Simulation summary

## SrHOI [P6<sub>3</sub>mc, #186], neutral native iodine interstitial (I<sub>i</sub>), 32-atom cell
vdW-DF-C09 results
computed largest eigenvalue gap in the neighborhood of the Fermi level: 3.105 eV
computed ε(lowest unoccupied) − ε(highest occupied): 0.235 eV

## Ag<sub>3</sub>PSe<sub>4</sub> [Pmn2<sub>1</sub>, #31]
PBEsol results
computed largest eigenvalue gap in the neighborhood of the Fermi level: 0.344 eV
computed ε(lowest unoccupied) − ε(highest occupied): 0.344 eV

## wurtzite zinc selenide, substitutional manganese impurity at the zinc site (MnZn), 1 in 18
HSE06 results
computed largest eigenvalue gap in the neighborhood of the Fermi level: 2.295 eV
computed ε(lowest unoccupied) − ε(highest occupied): 2.295 eV
total spin magnetic moment of the cell: 5 μB
maximum local spin moment: 4.529 μB
measured: undoped ZnSe (wurtzite, P63mc): band gap 2.83 eV (300 K)

## GeSi<sub>4</sub> [I-4m2, #119], substitutional phosphorus impurity at the germanium site (PGe), 1 in 10
r²SCAN+rVV10 results
computed largest eigenvalue gap in the neighborhood of the Fermi level: 0.655 eV
computed ε(lowest unoccupied) − ε(highest occupied): 0.000 eV
measured: Si0.8Ge0.2 (alloy, amorphous): optical gap 1.62 eV (film, hydrogenated (a-Si1-xGex:H), glow discharge)

## BiTaO4 [P-1], Cr substituting for Bi (site 1 of 2), 1 in 4
HSE06 results
computed largest eigenvalue gap in the neighborhood of the Fermi level: 3.701 eV
computed ε(lowest unoccupied) − ε(highest occupied): 3.701 eV
total spin magnetic moment of the cell: 3 μB
measured: undoped BiTaO4 (P-1): band gap 2.77 eV (powder, UV-visible diffuse reflectance)

## cordierite (Mg<sub>2</sub>Al<sub>4</sub>Si<sub>5</sub>O<sub>18</sub>)
HSE12 results
computed largest eigenvalue gap in the neighborhood of the Fermi level: 7.248 eV
computed ε(lowest unoccupied) − ε(highest occupied): 7.248 eV

## indium gallium phosphide (In<sub>6</sub>GaP<sub>7</sub>) [P1, #1]
HSE06 results
computed largest eigenvalue gap in the neighborhood of the Fermi level: 1.514 eV
computed ε(lowest unoccupied) − ε(highest occupied): 1.514 eV

## gallium antimonide-I, substitutional ruthenium impurity at the gallium site (RuGa), 1 in 16
HSE06 results
computed largest eigenvalue gap in the neighborhood of the Fermi level: 0.277 eV
computed ε(lowest unoccupied) − ε(highest occupied): 0.000 eV
total spin magnetic moment of the cell: 1 μB
maximum local spin moment: 0.744 μB
measured: undoped GaSb (zincblende, F-43m): band gap 0.81 eV (4 K)